Calculated properties

At the PET-OMAD-S (machine-learned potential) level, AlB2N3 [P63mc] shows an isotropic average of the lattice thermal conductivity tensor at 300 K of 98.36 W m⁻¹ K⁻¹, a κ_L (⊥ c, 300 K) of 114.4 W m⁻¹ K⁻¹, a c-axis lattice thermal conductivity at 300 K of 66.31 W m⁻¹ K⁻¹ and a directionally averaged lattice thermal conductivity at 300 K without isotope scattering of 104.2 W m⁻¹ K⁻¹.
At the r²SCAN level, LiScSe2 [R-3m] shows an isotropic average of the lattice thermal conductivity tensor at 300 K of 3.390 W m⁻¹ K⁻¹, a κ_L (⊥ c, 300 K) of 4.358 W m⁻¹ K⁻¹, a c-axis lattice thermal conductivity at 300 K of 1.455 W m⁻¹ K⁻¹ and a directionally averaged lattice thermal conductivity at 300 K without isotope scattering of 3.459 W m⁻¹ K⁻¹.
At the PET-OMat-S (machine-learned potential) level, GeSi2 [P-3m1] shows an isotropic average of the lattice thermal conductivity tensor at 300 K of 63.50 W m⁻¹ K⁻¹, a κ_L (⊥ c, 300 K) of 70.03 W m⁻¹ K⁻¹, a c-axis lattice thermal conductivity at 300 K of 50.45 W m⁻¹ K⁻¹ and a directionally averaged lattice thermal conductivity at 300 K without isotope scattering of 73.00 W m⁻¹ K⁻¹.
According to PET-OMAD-S (machine-learned potential), gamma-Si3N4 (+1.6% uniaxial strain along [001]) has an isotropic average of the lattice thermal conductivity tensor at 300 K of 106.0 W m⁻¹ K⁻¹, a κ_L (⊥ c, 300 K) of 107.2 W m⁻¹ K⁻¹, a c-axis lattice thermal conductivity at 300 K of 103.5 W m⁻¹ K⁻¹ and a directionally averaged lattice thermal conductivity at 300 K without isotope scattering of 109.1 W m⁻¹ K⁻¹. Experimentally, unstrained Si3N4 (P63/m) has a thermal conductivity of 30 W/(m K) (ceramic, hot-pressed, average of commercial grades) and a thermal conductivity of 69 W/(m K) (in the basal plane, 300 K). Experimentally, unstrained Si3N4 (β, P63/m) has a thermal conductivity of 180 W/(m K) (along c, individual grain in sintered ceramic, thermoreflectance microscopy).
According to r²SCAN, antiperovskite Sr3NSb [Pm-3m] has an isotropic average of the lattice thermal conductivity tensor at 300 K of 2.793 W m⁻¹ K⁻¹ and a directionally averaged lattice thermal conductivity at 300 K without isotope scattering of 2.801 W m⁻¹ K⁻¹.
At the PET-MAD-S 1.6 (machine-learned potential) level, Al3BP4 [Pmm2] shows an isotropic average of the lattice thermal conductivity tensor at 300 K of 56.96 W m⁻¹ K⁻¹ and a directionally averaged lattice thermal conductivity at 300 K without isotope scattering of 57.21 W m⁻¹ K⁻¹.
At the PET-OMAD-S (machine-learned potential) level, wurtzite CdS [P63mc] (-1% uniaxial strain along [11-20]) shows an isotropic average of the lattice thermal conductivity tensor at 300 K of 14.52 W m⁻¹ K⁻¹, a κ_L (⊥ c, 300 K) of 13.66 W m⁻¹ K⁻¹, a c-axis lattice thermal conductivity at 300 K of 16.25 W m⁻¹ K⁻¹ and a directionally averaged lattice thermal conductivity at 300 K without isotope scattering of 15.29 W m⁻¹ K⁻¹. Measurements on unstrained CdS (greenockite, P63mc) find a thermal conductivity of 14 W/(m K) (in the basal plane). Measurements on unstrained CdS (wurtzite, P63mc) find a thermal conductivity of 0.16 W/(cm K) (298 K) and a thermal conductivity of 0.2 W/(cm K) (along c).
At the PET-MAD-S 1.6+D3(BJ) (machine-learned potential) level, antifluorite Na2Se [Fm-3m] shows an isotropic average of the lattice thermal conductivity tensor at 300 K of 5.878 W m⁻¹ K⁻¹ and a directionally averaged lattice thermal conductivity at 300 K without isotope scattering of 5.964 W m⁻¹ K⁻¹.
According to PET-OMat-S (machine-learned potential), Mg2ZnO3 [P4/nmm] (-1.5% uniaxial strain along [100]) has an isotropic average of the lattice thermal conductivity tensor at 300 K of 9.416 W m⁻¹ K⁻¹, a κ_L (⊥ c, 300 K) of 10.49 W m⁻¹ K⁻¹, a c-axis lattice thermal conductivity at 300 K of 7.277 W m⁻¹ K⁻¹ and a directionally averaged lattice thermal conductivity at 300 K without isotope scattering of 9.648 W m⁻¹ K⁻¹.
At the PBEsol level, rock-salt CaTe shows an isotropic average of the lattice thermal conductivity tensor at 300 K of 10.48 W m⁻¹ K⁻¹ and a directionally averaged lattice thermal conductivity at 300 K without isotope scattering of 10.91 W m⁻¹ K⁻¹.
At the PET-MAD-S 1.6 (machine-learned potential) level, orthorhombic Cu2GeSe3 [Imm2] shows an isotropic average of the lattice thermal conductivity tensor at 300 K of 5.078 W m⁻¹ K⁻¹ and a directionally averaged lattice thermal conductivity at 300 K without isotope scattering of 5.132 W m⁻¹ K⁻¹. As measured, Cu2GeSe3 (Imm2) has a thermal conductivity of 2.4 W/(m K) (polycrystal, 298 K).
According to r²SCAN, NaZnP [P-6m2] has an isotropic average of the lattice thermal conductivity tensor at 300 K of 2.770 W m⁻¹ K⁻¹, a κ_L (⊥ c, 300 K) of 3.402 W m⁻¹ K⁻¹, a c-axis lattice thermal conductivity at 300 K of 1.504 W m⁻¹ K⁻¹ and a directionally averaged lattice thermal conductivity at 300 K without isotope scattering of 2.796 W m⁻¹ K⁻¹.
At the r²SCAN level, CsPbSb [P63mc] (remark: doubtful: two programs disagree under PBEsol) shows an isotropic average of the lattice thermal conductivity tensor at 300 K of 0.992 W m⁻¹ K⁻¹, a κ_L (⊥ c, 300 K) of 1.022 W m⁻¹ K⁻¹ and a directionally averaged lattice thermal conductivity at 300 K without isotope scattering of 0.993 W m⁻¹ K⁻¹.
According to rVV10, 1T-SnSe2 [P-3m1] has an isotropic average of the lattice thermal conductivity tensor at 300 K of 3.808 W m⁻¹ K⁻¹, a κ_L (⊥ c, 300 K) of 5.121 W m⁻¹ K⁻¹ and a directionally averaged lattice thermal conductivity at 300 K without isotope scattering of 3.858 W m⁻¹ K⁻¹. In the lab, it shows a thermal conductivity of 6.9 W/(m K) (single crystal, in the basal plane, 300 K, laser flash).
At the PBEsol level, zinc-blende ZnS [F-43m] (remark: doubtful) shows an isotropic average of the lattice thermal conductivity tensor at 300 K of 41.21 W m⁻¹ K⁻¹. Measurements on ZnS (F-43m) find a thermal conductivity of 26.4 W/(m K) (zincblende, 273 K, natural mineral).
At the PET-OMat-S+D3(BJ) (machine-learned potential) level, ordered Mg0.5Zn0.5O [R3m] (-1.5% uniaxial strain along [11-20]) shows an isotropic average of the lattice thermal conductivity tensor at 300 K of 43.06 W m⁻¹ K⁻¹, a κ_L (⊥ c, 300 K) of 48.96 W m⁻¹ K⁻¹, a c-axis lattice thermal conductivity at 300 K of 31.26 W m⁻¹ K⁻¹ and a directionally averaged lattice thermal conductivity at 300 K without isotope scattering of 47.08 W m⁻¹ K⁻¹.
At the r²SCAN level, BeZnTe2 [R3m] shows an isotropic average of the lattice thermal conductivity tensor at 300 K of 20.61 W m⁻¹ K⁻¹, a κ_L (⊥ c, 300 K) of 21.61 W m⁻¹ K⁻¹, a c-axis lattice thermal conductivity at 300 K of 18.59 W m⁻¹ K⁻¹ and a directionally averaged lattice thermal conductivity at 300 K without isotope scattering of 22.36 W m⁻¹ K⁻¹.
According to PBEsol, ordered SrBr0.25Cl1.75 [P-43m] has an isotropic average of the lattice thermal conductivity tensor at 300 K of 1.635 W m⁻¹ K⁻¹ and a directionally averaged lattice thermal conductivity at 300 K without isotope scattering of 1.641 W m⁻¹ K⁻¹.
According to PET-MAD-S 1.6 (machine-learned potential), scheelite HfGeO4 has an isotropic average of the lattice thermal conductivity tensor at 300 K of 12.10 W m⁻¹ K⁻¹, a κ_L (⊥ c, 300 K) of 13.75 W m⁻¹ K⁻¹, a c-axis lattice thermal conductivity at 300 K of 8.809 W m⁻¹ K⁻¹ and a directionally averaged lattice thermal conductivity at 300 K without isotope scattering of 12.23 W m⁻¹ K⁻¹.
At the r²SCAN level, LiNbTeO6 [R3] shows an isotropic average of the lattice thermal conductivity tensor at 300 K of 12.49 W m⁻¹ K⁻¹, a κ_L (⊥ c, 300 K) of 11.11 W m⁻¹ K⁻¹, a c-axis lattice thermal conductivity at 300 K of 15.25 W m⁻¹ K⁻¹ and a directionally averaged lattice thermal conductivity at 300 K without isotope scattering of 12.60 W m⁻¹ K⁻¹.
At the PET-OMat-S (machine-learned potential) level, CaAl2Si2-type BaCd2As2 (at 0.5 GPa) shows an isotropic average of the lattice thermal conductivity tensor at 300 K of 2.472 W m⁻¹ K⁻¹, a κ_L (⊥ c, 300 K) of 2.672 W m⁻¹ K⁻¹, a c-axis lattice thermal conductivity at 300 K of 2.073 W m⁻¹ K⁻¹ and a directionally averaged lattice thermal conductivity at 300 K without isotope scattering of 2.489 W m⁻¹ K⁻¹. In the lab, BaCd2As2 (P-3m1) at ambient pressure shows a thermal conductivity of 2.83 W/(m K) (polycrystal, 295 K, laser flash).
At the r²SCAN level, CdZn2S2Se [I-4m2] (at 3 GPa) shows an isotropic average of the lattice thermal conductivity tensor at 300 K of 10.84 W m⁻¹ K⁻¹, a κ_L (⊥ c, 300 K) of 12.27 W m⁻¹ K⁻¹ and a directionally averaged lattice thermal conductivity at 300 K without isotope scattering of 11.29 W m⁻¹ K⁻¹.
At the PET-OMAD-S (machine-learned potential) level, HfO2 [Pca21] (-1% biaxial strain in the (100) plane) shows an isotropic average of the lattice thermal conductivity tensor at 300 K of 11.12 W m⁻¹ K⁻¹ and a directionally averaged lattice thermal conductivity at 300 K without isotope scattering of 11.15 W m⁻¹ K⁻¹. Experiment gives unstrained HfO2 (monoclinic, P21/c) a thermal conductivity of 1.67 W/(m K) (311 K).
According to PBEsol, ordered CdTe0.25Se0.75 [P-43m] has an isotropic average of the lattice thermal conductivity tensor at 300 K of 5.206 W m⁻¹ K⁻¹ and a directionally averaged lattice thermal conductivity at 300 K without isotope scattering of 5.287 W m⁻¹ K⁻¹.
According to PET-MAD-S 1.6+D3(BJ) (machine-learned potential), ordered In0.2Al0.8N [R-3m] (at 12 GPa) has an isotropic average of the lattice thermal conductivity tensor at 300 K of 23.96 W m⁻¹ K⁻¹, a κ_L (⊥ c, 300 K) of 27.44 W m⁻¹ K⁻¹, a c-axis lattice thermal conductivity at 300 K of 16.99 W m⁻¹ K⁻¹ and a directionally averaged lattice thermal conductivity at 300 K without isotope scattering of 23.99 W m⁻¹ K⁻¹.
According to PET-MAD-S 1.6 (machine-learned potential), Sc2InAl2N5 [R-3m] (-2.4% biaxial strain in the (0001) plane) has an isotropic average of the lattice thermal conductivity tensor at 300 K of 17.41 W m⁻¹ K⁻¹, a κ_L (⊥ c, 300 K) of 19.86 W m⁻¹ K⁻¹, a c-axis lattice thermal conductivity at 300 K of 12.52 W m⁻¹ K⁻¹ and a directionally averaged lattice thermal conductivity at 300 K without isotope scattering of 17.43 W m⁻¹ K⁻¹.
According to PET-OMAD-S+D3(BJ) (machine-learned potential), ordered NaBr0.5Cl0.5 [P4/nmm] (4 + 4 superlattice) has an isotropic average of the lattice thermal conductivity tensor at 300 K of 3.013 W m⁻¹ K⁻¹, a κ_L (⊥ c, 300 K) of 3.653 W m⁻¹ K⁻¹, a c-axis lattice thermal conductivity at 300 K of 1.733 W m⁻¹ K⁻¹ and a directionally averaged lattice thermal conductivity at 300 K without isotope scattering of 3.034 W m⁻¹ K⁻¹.
According to PET-OMat-S+D3(BJ) (machine-learned potential), HfSiO4 [I41/amd] has an isotropic average of the lattice thermal conductivity tensor at 300 K of 18.84 W m⁻¹ K⁻¹, a κ_L (⊥ c, 300 K) of 17.62 W m⁻¹ K⁻¹, a c-axis lattice thermal conductivity at 300 K of 21.27 W m⁻¹ K⁻¹ and a directionally averaged lattice thermal conductivity at 300 K without isotope scattering of 18.97 W m⁻¹ K⁻¹. In experiments on it, the thermal conductivity is 13.3 W/(m K) (polycrystal, 97.6% dense, 303 K, laser flash and hot disk) and the thermal conductivity is 11 W/(m K) (polycrystal, 295 K).
At the PET-OMat-S (machine-learned potential) level, ordered Sc0.75In0.25N [Pm-3m] (at 3 GPa) shows an isotropic average of the lattice thermal conductivity tensor at 300 K of 16.88 W m⁻¹ K⁻¹ and a directionally averaged lattice thermal conductivity at 300 K without isotope scattering of 16.90 W m⁻¹ K⁻¹.
According to PBEsol, rock-salt BaTe has an isotropic average of the lattice thermal conductivity tensor at 300 K of 8.084 W m⁻¹ K⁻¹ and a directionally averaged lattice thermal conductivity at 300 K without isotope scattering of 8.311 W m⁻¹ K⁻¹.
At the r²SCAN level, ordered Sn0.25Si0.75S2 [P-4] shows an isotropic average of the lattice thermal conductivity tensor at 300 K of 5.523 W m⁻¹ K⁻¹, a κ_L (⊥ c, 300 K) of 5.685 W m⁻¹ K⁻¹, a c-axis lattice thermal conductivity at 300 K of 5.200 W m⁻¹ K⁻¹ and a directionally averaged lattice thermal conductivity at 300 K without isotope scattering of 5.611 W m⁻¹ K⁻¹.
At the r²SCAN level, BaMgS2 [Pnma] shows an isotropic average of the lattice thermal conductivity tensor at 300 K of 2.639 W m⁻¹ K⁻¹ and a directionally averaged lattice thermal conductivity at 300 K without isotope scattering of 2.674 W m⁻¹ K⁻¹.